At the PET-OMat-S+D3(BJ) (machine-learned potential) level, SO2 (Aea2) (-0.8% uniaxial strain along [100]) shows a volume of 17.8 Å³ per atom. As measured, unstrained SO2 (Aea2) has a volume of 18.45 Å³/atom (143 K, diffraction).
At the DFT-PBEsol level, MnTi2CrZr2 (Cmcm) shows a lattice constant a of 5.544 Å, a lattice constant b of 8.338 Å, a lattice constant c of 8.371 Å, a density of 6.611 g/cm³ and a mean distance to the nearest neighbour of 2.575 Å.
According to DFT-HSE06, Ga3In5Te8 (Pm) (+1.5% (001) biaxial strain) has a computed band gap of 0.00 eV.
According to DFT-r2SCAN, Ca7In3O2 (Cmmm) (at 1 GPa) has a lattice constant a of 4.786 Å, a lattice constant b of 23.76 Å, a lattice constant c of 4.907 Å, a density of 3.909 g/cm³, a mean distance to the nearest neighbour of 2.596 Å and a shortest distance from O to its first shell of neighbours of 2.330 Å.
At the r2SCAN-L level, Al4AgCo2 (R-3m) (FM state) (remark: doubtful: it includes the strain energy of another functional's geometry) shows a formation energy of -0.19 eV per atom.
At the DFT-PBEsol level, CrAu2 (Pnma) shows a magnetic moment of 0.00 μB per atom.
At the DFT (LDA) level, BiZnCaSb (I4/mmm) (-1% (100) biaxial strain) shows a density of states within about 0.2 eV of the Fermi level of 0.179 states/eV per atom.
According to PET-OMat-S (machine-learned potential), CdSiAs2 (Amm2) has a bulk modulus of 50 GPa.
At the DFT-PBEsol level, AgMg2F5 (Cmcm) (+1% (001) biaxial strain) shows a volume of 12.6 Å³ per atom.
At the DFT (LDA) level, C4H4Cl2HgN2O (P21/c) (pressurized to 1.5 GPa) shows an electron effective mass of 1.83 electron masses.
According to SevenNet-l3i5 (machine-learned potential), CrRh4CuAl2 (P4/mmm) has a shear modulus (Hill average) of 67.81 GPa, a Young's modulus (Hill average) of 184.0 GPa, an elastic constant C11 of 345.3 GPa, an elastic constant C12 of 118.5 GPa, an elastic constant C13 of 189.1 GPa and an elastic constant C33 of 246.3 GPa.
At the PET-OMat-S (machine-learned potential) level, Al3In4N2As5 (R3m) shows a volume of 22.8 Å³ per atom.
According to r2SCAN+rVV10, Cu3Rh5 (Cmmm) has a density of states within about 0.2 eV of the Fermi level of 1.237 states/eV per atom.
According to MACE-MPA-0 (machine-learned potential), Ni2Co3Pd2 (C2/m) has a bulk modulus of 188 GPa.
At the DFT-HSE06 level, URb2F6 (P-62m) shows a magnetic moment of 0.22 μB per atom.
According to MACE-MPA-0 (machine-learned potential), Al5Cu3NiRu (P4mm) has a volume of 13.0 Å³ per atom.
According to HSE03, Hg2Cd2Te3S (P1) (-3% uniaxial deformation along [001]) has a computed smallest direct gap of 0.525 eV.
At the DFT-HSE06 level, PbSn5Se8 (C2/m) shows a density of states within about 0.4 eV of the Fermi level of 0.407 states/eV per atom.
According to SG4, beta-cristobalite SiO2 (I-42d) (+4.5% [100]/[001] shear strain) has an energy relative to the unstrained cell of 2.416 meV/atom and a shear stress of 1.242 GPa.
According to DFT-PBEsol, Hg2CdTe3 (I4/mmm) has a density of states within about 0.2 eV of the Fermi level of 0.508 states/eV per atom.
According to r2SCAN+D3(BJ), ScAlSb2 (P63mc) has a density of 4.721 g/cm³, a mean distance to the nearest neighbour of 2.677 Å, a lattice constant a of 4.229 Å, a lattice constant c of 14.33 Å and a mean distance from the Sc site to its 3 nearest neighbours of 2.851 Å.
According to r2SCAN-L, RuNb7 (I4/mmm) has a formation energy of -0.13 eV per atom.
At the MS0 level, In3O (P6322) shows a computed band gap of 0.00 eV.
According to DFT-r2SCAN, Ag4CaBaGe2S8 (P222) has a formation energy of -0.88 eV per atom.